Calculated properties

Al5Ga3P4As4 [No. 1] (ε_[100] = -1.5%, uniaxial) was studied in PBEsol, where its density of states within about 0.4 eV of the Fermi level equals 0.301 states/eV per atom, its energy relative to the unstrained cell equals 0.703 meV/atom and its uniaxial stress, positive in tension equals -0.978 GPa.

Within AM05, Zr2V3Cu [No. 166] is found to have a density of states within about 0.2 eV of the Fermi level of 1.260 states/eV per atom.

Within AM05, SnPbGe2 [No. 26] is found to have a density of states within about 0.4 eV of the Fermi level of 0.141 states/eV per atom.

chalcopyrite AgGaS2 [No. 122] (ε_[100] = +1%, uniaxial) was studied in MACE-MPA-0+D3(BJ) (machine-learned potential), where its energy relative to the unstrained cell equals 0.183 meV/atom and its uniaxial stress, positive in tension equals 0.279 GPa.

Within SevenNet-0 (machine-learned potential), C54 TiGe2 [Fddd] (+2% uniaxial strain along [100]) is found to have a volume of 16.3 Å³/atom. When unstrained TiGe2 (Fddd) is measured, the volume is 15.97 Å³/atom (diffraction).

Within HSE06, Ba2SrY3Ag3Al3 [No. 44] is found to have a volume of 28.5 Å³/atom.

ScBi2O4Cl [No. 123] was studied in PBEsol (remark: without LO-TO splitting), where its highest zone-center phonon equals 561 cm-1.

Within OFR2, MoRu2Ni [No. 123] (ε_[100] = +0.8%, uniaxial) is found to have a density of states within about 0.2 eV of the Fermi level of 0.671 states/eV per atom and a mean Fermi velocity of 4.549 10⁵ m/s.

Cr5Co [No. 65] was studied in PBEsol (remark: not the ground state), where its density of states within about 0.2 eV of the Fermi level equals 1.005 states/eV per atom, its spin polarisation near the Fermi level equals 14.02 % and its largest spin moment on one atom equals 1.201 μB.

Within r²SCANh, Ba2MgS2Br2 [No. 139] (+3.6% equibiaxial strain in (001), other strain components zero) is found to have a theoretical smallest direct gap of 3.992 eV.

InY2Pd3 [No. 123] was studied in r2SCAN, where its formation energy equals -0.81 eV/atom.

Within PET-MAD-S 1.6+D3(BJ) (machine-learned potential), Te2SbAsCl2 [Cm] (on the lattice of Te2BiAsCl2) is found to have a bulk modulus of 14 GPa.